HSE06 gives cubic potassium metaniobate (ε_[001] = +3%, uniaxial) an absorption edge at α = 10 μm⁻¹ of 3.621 eV, an optical reflectance for 589 nm light of 15.32 %, a refractive index at 589 nm of 2.287, an optical extinction coefficient at a wavelength of 589 nm of 0.000 and a refractive index at 193 nm of 2.102. Experimentally, unstrained KNbO3 (Amm2) has a refractive index of 2.3.
HSE06 predicts that NaBiAg$_{2}$Cl$_{6}$ [No. 146] (external pressure of 6 GPa) has an electron band mass of 1.00 m_e.
SCAN0 gives SrBiCuS$_{2}$Se [No. 63] a theoretical minimum direct energy gap of 3.004 eV.
sX-LDA gives LiVRhTl [F-43m] (on the lattice of LiTaRhTl) a theoretical minimum direct energy gap of 0.625 eV.
r2SCAN gives Sb$_{2}$Al$_{2}$NAs$_{3}$ [No. 115] a formation energy from the elements of 0.07 eV atom⁻¹.
r2SCAN predicts that InGa$_{3}$P$_{2}$Sb$_{2}$ [No. 35] (ε_[100] = -1.5%, uniaxial) has an elastic strain energy of 1.915 meV per atom and an axial stress under uniaxial loading (tensile positive) of -1.542 GPa.
rVV10 gives C5FeO5 [C2/c] (at 1.5 GPa) a V/N of 13.8 A^3/atom. In experiments on C5FeO5 (C2/c) at ambient pressure, the volume is 16.01 Å³/atom (diffraction).
BEEF-vdW gives Y$_{2}$ZnIn [No. 225] a density of states within about 0.2 eV of the Fermi energy of 0.744 states/eV per atom, a mean Fermi speed of 3.107 10⁵ m/s and a structural energy difference relative to the P4/mmm form of 14.35 meV per atom.
PET-OMAD-S (machine-learned potential) predicts that MoNi4 [I4/m] (-2% biaxial strain in the (110) plane) has an elastic strain energy of 9.998 meV per atom and an avg. in-plane stress (+ = tension) of -7.347 GPa.
r2SCAN predicts that MoRu3Ni2 [Amm2] (+2% uniaxial strain along [100]) has a V/N of 13.1 A^3/atom.
r2SCAN+rVV10 predicts that SiAsS$_{3}$ [No. 12] has a V/N of 22.2 A^3/atom.
PET-OMAD-S (machine-learned potential) gives Ag$_{2}$CdSnSSe$_{3}$ [No. 39] a transverse elastic wave velocity in the polycrystal of 1.482 km/s and an elastic-constant Debye temperature T$_{D}$ of 167.5 K.
r2SCAN predicts that La2Pd2Cu [C2/m] has a V/N of 23.3 A^3/atom.
PET-OMAD-S (machine-learned potential) gives PbZn4S2Te3 [Cm] a V/N of 26.5 A^3/atom.
optPBE-vdW gives Ru2NiAl [Fm-3m] a bulk modulus B of 217 GPa.
PBEsol predicts that Au$_{2}$In$_{2}$SnSb [No. 160] has a bulk modulus B of 76 GPa.
HSE06 gives BeAs$_{2}$ [No. 15] (biaxially strained by +1.6% in the (001) plane) an electron band mass of 0.20 m_e.
MS-B86bl predicts that orthorhombic tridymite (silicon(IV) oxide) [No. 20] (ε_[100] = +2%, uniaxial) has an electron band mass of 0.57 m_e. Measurements on SiO2 (amorphous) find an electron mass of 0.5 m_e (film, tunnelling effective mass, thermally grown thin oxide, Fowler-Nordheim tunnelling).
HSE06 gives AuInSnTe$_{4}$ [No. 82] a theoretical E$_{gap}$ of 0.92 eV.
PET-OMat-S (machine-learned potential) predicts that PdBiSn [No. 160] has a formation energy from the elements of -0.15 eV atom⁻¹.
LDA gives SnGe$_{2}$SiTe$_{8}$ [No. 81] a V/N of 32.0 A^3/atom.
PBEsol gives K$_{4}$CuAgSbBi [No. 8] a theoretical E$_{gap}$ of 1.02 eV.
HSE06 gives alpha-cadmium diphosphide (biaxially strained by +1% in the (100) plane) a maximum distance from Cd to its first-shell neighbors of 2.635 Å and an out-of-plane strain normal to (100) of -0.813 %.
PBEsol gives MnFe$_{3}$Ni$_{12}$ [No. 123] a density of states within about 0.4 eV of the Fermi energy of 0.847 states/eV per atom, a spin polarisation near the Fermi level of -38.39 %, a polycrystalline shear modulus in the Voigt-Reuss-Hill approximation of 111.4 GPa, a Hill-averaged Young's modulus of 286.1 GPa, an elastic tensor component C$_{11}$ of 311.8 GPa and an elastic tensor component C$_{12}$ of 172.2 GPa.